Calculated properties

rock-salt ScAs (Fm-3m), at 15 GPa by PET-OMAD-S (machine-learned potential) → atomic volume 17.4 Å³/atom [experiment: ScAs (Fm-3m) at ambient pressure: volume 20.39 Å³/atom (diffraction)]
Rh₆TiTa (Fm3̄m) by DFT-LDA → incompressibility 293 GPa
zinc-blende CdS (F-43m), +1.2% uniaxial strain along [111] by GGA-PBEsol → E(ε) − E(0) 0.613 meV atom⁻¹, σ (uniaxial, tension positive) 0.842 GPa
Al₃Ba₃SiGe₂H₃ (R3) by PET-OMAD-S (machine-learned potential) → formation energy -0.53 eV atom⁻¹
AuCu3-type Pt₃Y, +1% isotropic strain within the (001) plane by PET-OMAD-S (machine-learned potential) → minimum optical phonon frequency ω_min at the Γ point (imaginary modes negative) 115.1 cm⁻¹
VTi₂C₃ (I4/mmm) by r²SCAN (remark: doubtful: it includes the strain energy of another functional's geometry) → formation energy -0.86 eV atom⁻¹
Li₂CN₂ (I4/mmm) by r²SCAN → formation energy -0.84 eV atom⁻¹
delafossite AlCuO₂ (R3̄m), P = 16 GPa by GGA-PBEsol → atomic volume 9.2 Å³/atom [experiment: AlCuO2 (R-3m) at ambient pressure: volume 10.04 Å³/atom (diffraction)]
NbV (Pm3̄m) by GGA-PBEsol → incompressibility 186 GPa [experiment: NbV (alloy, Im-3m): bulk modulus 153.8 GPa (from elastic constants measured by in-situ neutron diffraction)]
graphite (C) (P6₃/mmc) by GGA-PBE → calculated band gap 0.00 eV [experiment: band gap 0.0 eV (graphite, 0 K)]
1T-PdTe₂ by r²SCAN → electronic DOS in a window of about ±0.2 eV centered on the Fermi energy 0.454 states/eV per atom, mean magnitude of the group velocity on the Fermi surface 6.499 10⁵ m/s, intraband plasma frequency ωp (isotropic average) 5.288 eV, bare in-plane plasma frequency ωp,ab 5.424 eV, bare c-axis plasma frequency ωp,c 5.003 eV, (ρλ)_avg over directions 14.22 10⁻¹⁶ Ω m² [experiment: plasma energy 4.5 eV (roughly, in the basal plane, at a low temperature, from the optical conductivity's spectral weight, on a single crystal), plasma energy 4.5 eV (in the basal plane, 10 K, infrared reflectivity)]
ordered AlP₀.₅Sb₀.₅ (P3m1), -1.5% isotropic strain within the (0001) plane by PET-OMat-S (machine-learned potential) → directionally averaged lattice thermal conductivity κL at 300 K 24.64 W/m-K, in-plane (⊥ c) lattice thermal conductivity at 300 K 27.91 W/m-K, lattice thermal conductivity parallel to c (300 K) 18.12 W/m-K, direction-averaged lattice contribution to the thermal conductivity at 300 K with every element isotopically pure 24.99 W/m-K